DFT results

When neutral antisite cadmium on the zinc sublattice (Cd_Zn) in monoclinic CdMg₄O₆Zn (No. 12) (48-atom host supercell) is calculated with HSE06, the calculated widest gap near the Fermi level is 4.132 eV and the calculated gap between filled and empty levels is 4.132 eV.
We ran MN12-SX on mercury substituting for cadmium (Hg_Cd) in triclinic ordered Cd₀.₂₅Zn₀.₇₅Te (No. 1) (1 of 4 replaced) and found that its calculated widest gap near the Fermi level is 1.783 eV and its calculated gap between filled and empty levels is 1.783 eV.
When orthorhombic CoO₄U (No. 74) is calculated with HISS, the calculated widest gap near the Fermi level is 3.134 eV, the calculated gap between filled and empty levels is 3.134 eV and the largest spin moment on one atom is 2.538 μB.
When platinum substituting for silver (Pt_Ag) in chalcopyrite AgGaTe₂ (1 of 10 replaced) is calculated with HSE06, the calculated widest gap near the Fermi level is 0.580 eV and the calculated gap between filled and empty levels is 0.000 eV. Measurements on undoped AgGaTe2 (chalcopyrite, I-42d) find a band gap of 1.32 eV (300 K).
When erbium substituting for gadolinium (Er_Gd) in orthorhombic GdO₃Sc (12.5% Er doping) is calculated with HSE06 (remark: doubtful), the calculated widest gap near the Fermi level is 6.030 eV.
We ran HSE06 on orthorhombic Ag₃NbSe₂Te₂ (No. 35) and found that its calculated widest gap near the Fermi level is 1.732 eV and its calculated gap between filled and empty levels is 1.732 eV.
When Ca substituting for Ag in AgAlO2 (Pna21) (1 in 8) is calculated with HSE06, the calculated widest gap near the Fermi level is 2.226 eV and the calculated gap between filled and empty levels is 0.000 eV. In the lab, undoped AgAlO2 (Pna21) shows a band gap of 2.95 eV (powder).
When Bi substituting for Si in Hf3SiO8 (P-43m) (1 in 4) is calculated with HSE06, the calculated widest gap near the Fermi level is 2.356 eV, the calculated gap between filled and empty levels is 1.246 eV, the net spin moment of the cell is 1 μB and the largest spin moment on one atom is 0.180 μB.
We ran HSE06 on a neutral H interstitial in K3TeH (Pm-3m) (40-atom cell) and found that its calculated widest gap near the Fermi level is 2.071 eV and its calculated gap between filled and empty levels is 0.000 eV.
We ran HSE06 on a neutral vacant tin site (Va_Sn) in orthorhombic CFNSSn (No. 62) (40-atom host supercell) and found that its calculated widest gap near the Fermi level is 2.708 eV and its calculated gap between filled and empty levels is 0.497 eV.
We ran HSE06 on antimony substituting for tellurium (Sb_Te) (site 2 of 3) in monoclinic ordered PbSe₀.₅Te₀.₅ (No. 6) (1 of 6 replaced) and found that its calculated widest gap near the Fermi level is 0.686 eV and its calculated gap between filled and empty levels is 0.000 eV. In the lab, undoped PbSe0.5Te0.5 (alloy, Fm-3m) shows a band gap of 0.3 eV (300 K, optical gap).
We ran revM11 on Ag substituting for Cu (next to 1 Cu, 2 Hf and 4 Te) in Cu2HfTe3 (P-1) (1 in 8) and found that its calculated widest gap near the Fermi level is 4.944 eV and its calculated gap between filled and empty levels is 4.944 eV.